Calculations on Ba2HfSe4 (space group I4/mmm, No. 139) with r²SCAN+rVV10 yield a calculated E_gap of 0.80 eV.

Calculations on orthorhombic palladium diselenide with r²SCAN+rVV10 yield a calculated E_gap of 0.00 eV. As measured, it has a band gap of 0.4 eV (orthorhombic, polycrystal, thermal gap, p-type).

With an optimally tuned hybrid, we obtain for wurtzite beryllium monoxide (space group P63mc, No. 186) a calculated E_gap of 11.44 eV. When it is measured, the band gap is 10.5 eV (300 K, average over anisotropy).

Calculations on Pb3VO5 (space group Cmcm) with r²SCAN+U yield a calculated E_gap of 1.69 eV.

Calculations on pyrargyrite (Ag3SbS3) (space group R3c) with r2SCAN yield a calculated E_gap of 1.13 eV. In experiments on Ag3SbS3 (R3c), the band gap is 1.84 eV (pyrargyrite, powder, diffuse reflectance spectroscopy).

With r2SCAN, we obtain for Na4Ag2S3 (space group C2, No. 5) a calculated E_gap of 2.44 eV.

With HSE06, we obtain for TlBaBiSnTe5 (space group Cmc21, No. 36) a calculated E_gap of 0.17 eV.

With HSE06, we obtain for Ag2BaSiTe4 (space group I222, No. 23) a calculated E_gap of 0.37 eV.

With HSE06+D3, we obtain for (C2H10N2)(Br2)Br2 (space group C2/c, No. 15) a calculated E_gap of 3.57 eV.

Calculations on (C2H8N)2(Br2)Cl2 (space group C2/m, No. 12) with r²SCAN+rVV10 yield a calculated E_gap of 2.78 eV.

Calculations on Zr4C3N (space group P63/mmc, No. 194) with r2SCAN yield a calculated E_gap of 0.00 eV.

Calculations on molybdic anhydride (MoO3) (space group P21/m, No. 11) with HSE06 yield a calculated E_gap of 0.00 eV. Measurements on MoO3 (orthorhombic alpha-MoO3, Pnma) find a band gap of 3.2 eV.

Calculations on W4CoB3 (space group I4/mcm, No. 140) with r2SCAN yield a calculated E_gap of 0.00 eV.

With r²SCANh, we obtain for InAl4P5 (space group Pna21, No. 33) a calculated E_gap of 2.68 eV.

Calculations on zinc metal (Zn) (space group P-3m1, No. 164) with r2SCAN yield a calculated E_gap of 0.00 eV. In experiments on Zn (P63/mmc), the band gap is 0 eV (a metal, no gap).

Calculations on Ba2LaNbO6 (space group I4/m, No. 87) with HSE06 yield a calculated E_gap of 4.60 eV.